First-principles data

Q: What does LDA (VWN) give for the fluorite cerium(IV) oxide(111) surface (15.6 Å thin film)?
A: The calculated band gap is 1.95 eV.
As measured, bulk CeO2 (fluorite, Fm-3m) has a band gap of 3.2 eV (single crystal, UV-visible absorption).

Q: What does HSE give for Zr2TiGa2 (space group P4/mbm)?
A: The calculated band gap is 0.00 eV.

Q: What does HSE give for scheelite-type scandium orthovanadate (space group I41/a)?
A: The calculated band gap is 4.08 eV.
In experiments on ScVO4 (I41/amd), the optical gap is 3.49 eV (77 K, lowest band of the luminescence excitation spectrum).

Q: What does MS-PBEl give for Mg3PdCu (space group Cmcm)?
A: The calculated band gap is 0.00 eV.

Q: What does r2SCAN+rVV10 give for the (001) surface of AuCu3Al2 (space group I41/amd) (5.7 Å film)?
A: The calculated band gap is 0.00 eV.

Q: What does HSE give for a (100) film of CaCuP2 (about 10 Å thick (on the ordered crystal's own axes), with La for the outermost Ca)?
A: The calculated band gap is 0.00 eV.

Q: What does PBEsol+DMFT give for Ni6MnFe5 (space group Cm)?
A: The calculated band gap is 0.00 eV.

Q: What does PBEsol+DMFT give for NbB (space group Fm-3m)?
A: The calculated band gap is 0.00 eV.
Experimentally, NbB (B_f, Cmcm) has a band gap of 0 eV (a metal, no gap).

Q: What does r2SCAN+SOC give for NbRu2Zn (space group Immm)?
A: The calculated band gap is 0.00 eV.

Q: What does r²SCAN give for AlSnS2 (space group I4/mcm)?
A: The calculated band gap is 0.00 eV.

Task: estimate the HSE result for L12 Pt3Sn.
Answer: calculated band gap 0.00 eV

Task: estimate the GGA-PBEsol result for CoAgRu (space group P2/m).
Answer: calculated band gap 0.00 eV

Q: What does optB86b-vdW give for Zr5Sc3Pb8 (space group Cm)?
A: The calculated band gap is 0.00 eV.

Task: estimate the HSE result for the BiAlTe3(010) surface (space group P21/m) (16.6 Å thin film).
Answer: calculated band gap 1.49 eV

Q: What does r²SCAN give for the (100) surface of Ta4W (space group I4/m) (7.3 Å film)?
A: The calculated band gap is 0.00 eV.

Task: estimate the HSE result for the CaPd4Ga2Al(10-10) surface (space group R-3m) (6.2 Å thin film).
Answer: calculated band gap 0.00 eV